Simulation summary

r2SCAN meta-GGA gives tetragonal ScFe₂Co₄Pt₉ (P4/mmm) a cell volume per atom of 14.2 Å³/atom.
r2SCAN+U gives monoclinic Ti₂₃RuO₄₈ (Cm) a cell volume per atom of 12.0 Å³/atom.
r2SCAN meta-GGA gives VWCoNiB2 (Pmn21) a cell volume per atom of 9.8 Å³/atom.
r2SCAN+rVV10 predicts that monoclinic K₂ZnZrSe₃S (Cm) has a cell volume per atom of 25.3 Å³/atom.
Measurements on BaMgSi (P4/nmm) find a volume of 27.88 Å³/atom (diffraction). optB86b-vdW gives tetragonal BaMgSi (P4/nmm) a cell volume per atom of 27.6 Å³/atom.
r2SCAN meta-GGA predicts that tetragonal Ac₂CuO₄ (I4/mmm) has a cell volume per atom of 14.6 Å³/atom.
r2SCAN meta-GGA gives Mn5Ge2 (Ibam) a cell volume per atom of 14.6 Å³/atom.
Experiment gives AlV2O4 (Fd-3m) a volume of 9.82 Å³/atom (diffraction). r2SCAN meta-GGA gives cubic AlV₂O₄ (Fd3̄m) a cell volume per atom of 10.0 Å³/atom.
DFT (PBEsol) gives rhombohedral Sn₂BiTe (R3̄m) a cell volume per atom of 30.5 Å³/atom.
r2SCAN+rVV10 gives Cs2Cd3S4 (Ccce) a cell volume per atom of 29.0 Å³/atom.
r2SCAN meta-GGA gives tetragonal LaZr₂Pt (P4₂/n) a cell volume per atom of 25.0 Å³/atom.
r2SCAN meta-GGA predicts that cubic Ca₂₄Sn₃PoO₃₂ (Pm3̄m) has a cell volume per atom of 14.5 Å³/atom.
r2SCAN meta-GGA gives rhombohedral Ti₄GeN₃ (R3̄m) a cell volume per atom of 11.2 Å³/atom.
r2SCAN meta-GGA predicts that half-Heusler TiIrAs (F4̄3m) has a cell volume per atom of 17.1 Å³/atom.
r2SCAN meta-GGA predicts that rhombohedral SrLaHf₂N₄ (R3̄m) has a cell volume per atom of 14.3 Å³/atom.
DFT-LDA predicts that rhombohedral TiVB₂C (R3̄m) has a cell volume per atom of 8.3 Å³/atom.